First-principles data

We ran DFT-HSE06 on a (010)-oriented surface of AuSnInSe₃ in Cmcm, orthorhombic (d_slab = 13.9 Å) and found that its calculated band gap is 1.58 eV.
We ran PBEsol+SOC on a (111)-oriented surface of TbB₆ in Pm3̄m, cubic (d_slab = 7.1 Å) and found that its calculated band gap is 0.00 eV.
We ran SCAN+rVV10 on a (010)-oriented surface of Ag₂InSe₂S in Cc, monoclinic (d_slab = 18.7 Å) and found that its calculated band gap is 0.00 eV.
When the (11-20) surface of Co3NiCu2 in P-6m2 (3.7 Å film) is calculated with PBEsol+DMFT, the calculated band gap is 0.00 eV.
When a (110)-oriented surface of Ti₄CoZn₃ in P4/mmm, tetragonal (d_slab = 6.4 Å) is calculated with HSEsol, the calculated band gap is 0.00 eV.
We ran DFT-HSE06 on a (101̄0)-oriented surface of NbAu₂ in P6/mmm, hexagonal (d_slab = 16.0 Å) and found that its calculated band gap is 0.00 eV.
When the (001) surface of TiCoAl in Cmcm (6.0 Å film) is calculated with HSE12s, the calculated band gap is 0.00 eV.
When AgCuF₆ in R3̄, rhombohedral is calculated with DFT-r2SCAN (remark: doubtful), the calculated band gap is 1.02 eV.
When Sn₂TiS₄TeSe in Cm, monoclinic is calculated with HSE06+D3(BJ), the calculated band gap is 0.00 eV.
When In4Al2P2Sb3As in Pm is calculated with DFT-HSE06, the calculated band gap is 0.67 eV.
We ran DFT-HSE06 on δ′-NbN and found that its calculated band gap is 0.00 eV. In experiments on NbN (Fm-3m), the band gap is 0 eV (a metal, no gap).
We ran optPBE-vdW on CaScSe₂ in P4/mmm, tetragonal and found that its calculated band gap is 0.00 eV.
When Fe₃Co in P4/nmm, tetragonal is calculated with DFT-HSE06, the calculated band gap is 0.00 eV.
We ran DFT-HSE06 on a (112̄0)-oriented surface of HfTa₃C₂As₂ in P3m1, trigonal (d_slab = 8.3 Å) and found that its calculated band gap is 0.00 eV.
We ran DFT-r2SCAN on the (100) surface of HgTl4S2 in P-1 (11.6 Å film) and found that its calculated band gap is 1.45 eV.
We ran LDA (VWN) on a (001)-oriented surface of W₄Mo₃ in C2/m, monoclinic (d_slab = 15.6 Å) and found that its calculated band gap is 0.00 eV.
When a (100)-oriented surface of CaFe₂SiP in I4mm, tetragonal (d_slab = 5.8 Å) is calculated with DFT-PBEsol, the calculated band gap is 0.00 eV.
We ran DFT-HSE06 on a (100)-oriented surface of Pt₈Ni in I4/mmm, tetragonal (d_slab = 8.2 Å) and found that its calculated band gap is 0.00 eV.
When a (110)-oriented surface of CrNi₅Zn₄ in P4/mmm, tetragonal (d_slab = 5.5 Å) is calculated with DFT-HSE06, the calculated band gap is 0.00 eV.
When a (0001)-oriented surface of Ti₃In₂ in R3̄m, rhombohedral (d_slab = 4.9 Å) is calculated with DFT-HSE06, the calculated band gap is 0.00 eV.
We ran HISS on a (0001)-oriented surface of Mg₄PdZn₂ in R3̄m, rhombohedral (d_slab = 14.4 Å) and found that its calculated band gap is 0.00 eV.
We ran DFT (LDA) on a (110)-oriented surface of CaSiN₂ in I4̄2d, tetragonal (d_slab = 7.4 Å) and found that its calculated band gap is 2.79 eV. Measurements on bulk CaSiN2 (Pbca) find an optical gap of 4.5 eV (at an unstated temperature, by diffuse reflectance).
We ran HSE12s on Ca₃Mg₂In₃ in Immm, orthorhombic and found that its calculated band gap is 0.00 eV.
When Ba₂Ca₂Ag₄TeS₃F₄ in I4mm, tetragonal is calculated with DFT-r2SCAN, the calculated band gap is 1.51 eV.